When Zn$_2$Ba$_4$Sb$_3$P (Cm) (at the lattice parameters of Ba$_4$Zn$_2$As$_3$P) is calculated with PBEsol0, the calculated smallest direct gap is 1.405 eV.
When GaNaS$_2$ (P$\bar{3}$m1) is calculated with RS-DDH, the calculated smallest direct gap is 3.094 eV.
When Cd3Hg2Se2Te3 (R3m) is calculated with HISS, the calculated smallest direct gap is 0.787 eV and the hole mass (harmonic mean over directions) is 0.174 m_e.
When K2GaBiO4 (P2/m) is calculated with r²SCAN+rVV10, the calculated smallest direct gap is 2.520 eV.
We ran PBEsol on BiGaO2S (P4mm) and found that its calculated smallest direct gap is 2.198 eV.
When Sn$_3$S$_2$Se$_4$ (P$\bar{3}$m1) is calculated with HSE12s, the calculated smallest direct gap is 1.810 eV.
When Sc2O2Se (P-3m1) (on the lattice of Sc2O2S) is calculated with HSE06, the calculated smallest direct gap is 3.126 eV.
We ran HSE06 on MgPb$_2$S$_3$ (P$\bar{3}$m1) (at the lattice parameters of Pb$_2$CdS$_3$) and found that its calculated smallest direct gap is 1.397 eV.
When HgZn4SSe4 (R3m) (-0.5% biaxial strain in the (10-10) plane) is calculated with CAM-B3LYP, the calculated smallest direct gap is 3.651 eV, the energy relative to the unstrained cell is 0.436 meV/atom and the mean in-plane stress, positive in tension is -0.589 GPa.
We ran PBEsol on SnAgCsCl$_6$ (P312) and found that its calculated smallest direct gap is 1.730 eV.
We ran HSE06 on NaAg2TlCl6 (R3) and found that its calculated smallest direct gap is 2.325 eV.
When In$_2$BP$_3$ (I$\bar{4}$m2) is calculated with PBEsol, the calculated smallest direct gap is 0.274 eV.
We ran HSE06 on CdAs2 (I4122) (-1.5% uniaxial strain along [110]) and found that its calculated smallest direct gap is 1.466 eV, its energy relative to the unstrained cell is 1.224 meV/atom and its uniaxial stress, positive in tension is -1.013 GPa.
When α-NaFeO2-type SrHfN2 (R-3m) is calculated with LDA, the calculated smallest direct gap is 0.737 eV.
We ran RS-DDH on Al$_2$GaAs$_2$Sb (I$\bar{4}$m2) and found that its calculated smallest direct gap is 1.475 eV.
When AlGa$_2$ScN$_4$ (I$\bar{4}$) is calculated with LDA, the calculated smallest direct gap is 3.187 eV.
When Al$_2$YSc$_2$N$_5$ (R$\bar{3}$m) is calculated with HSE06, the calculated smallest direct gap is 2.546 eV and the hole mass (harmonic mean over directions) is 0.440 m_e.
We ran CAM-B3LYP on Ga2AsSb (Cm) (+1.5% uniaxial strain along [100]) and found that its calculated smallest direct gap is 2.954 eV. Experimentally, unstrained GaAs0.5Sb0.5 (alloy, F-43m) has a band gap of 0.81 eV.
We ran mTASK on Ba4MgSe5 (R-3m) and found that its calculated smallest direct gap is 4.088 eV.
We ran LDA on WBi$_6$O$_{12}$ (R$\bar{3}$) and found that its calculated smallest direct gap is 2.556 eV.
When Ga$_4$InAs$_5$ (Imm2) is calculated with LC-ωPBE, the calculated smallest direct gap is 5.251 eV. Experimentally, Ga0.8In0.2As (alloy, F-43m) has a band gap of 1.13 eV (film, 300 K, direct; epitaxial single crystal on (100) GaAs, n = 1e17-1e18 cm-3, electroreflectance).
We ran GW (G0W0 from r²SCAN) on ZnHgSe$_2$ (Pmn2$_1$) and found that its calculated smallest direct gap is 0.667 eV.
We ran HSE06 on RbMgH2F (P4/mmm) (+0.75% uniaxial strain along [110]) and found that its calculated smallest direct gap is 4.990 eV, its energy relative to the unstrained cell is 0.193 meV/atom and its uniaxial stress, positive in tension is 0.594 GPa.
When HfSr$_2$Se$_4$ (Pbam) (at the lattice parameters of Sr$_2$HfS$_4$) is calculated with HSE06, the calculated smallest direct gap is 1.558 eV.
We ran r²SCAN on InAl3AsSb3 (R3m) and found that its calculated smallest direct gap is 0.168 eV.
We ran HSE06 on Li$_5$PS (P4/mmm) and found that its calculated smallest direct gap is 2.888 eV.
When GaInO$_3$ II (-0.75% strain applied along the [11$\bar{2}$0] axis) is calculated with DD-r²SCANH, the calculated smallest direct gap is 4.604 eV. In experiments on unstrained GaInO3 (β-Ga2O3 type, C2/m), the band gap is 3.3 eV (approximate).
We ran DD-RSH-CAM on Sr2CaTe3 (P-3m1) and found that its calculated smallest direct gap is 3.653 eV.
We ran HISS+SOC on polonium dioxide (Fm$\bar{3}$m) (+3% biaxial strain in (001), no Poisson relaxation) and found that its calculated smallest direct gap is 3.748 eV, its energy relative to the unstrained cell is 34.48 meV/atom and its mean in-plane stress, positive in tension is 13.08 GPa.
We ran GW (G0W0 from HSE06) on silicon carbide (Imm2) (at a pressure of 10 GPa) and found that its calculated smallest direct gap is 2.657 eV. When SiC (3C, F-43m) at ambient pressure is measured, the smallest direct gap is 6.0 eV (298 K).
When AlGa$_2$N$_3$ (I$\bar{4}$m2) (at a pressure of 2.5 GPa) is calculated with PBEsol+D3(BJ), the calculated smallest direct gap is 2.565 eV. Measurements on AlGa2N3 (alloy, P63mc) find a band gap of 4.09 eV (film, photoluminescence peak).
We ran r²SCAN+rVV10 on InSbTe$_3$ (P2$_1$/m) (at the lattice parameters of BiSbTe$_3$) (remark: doubtful) and found that its calculated smallest direct gap is 0.669 eV.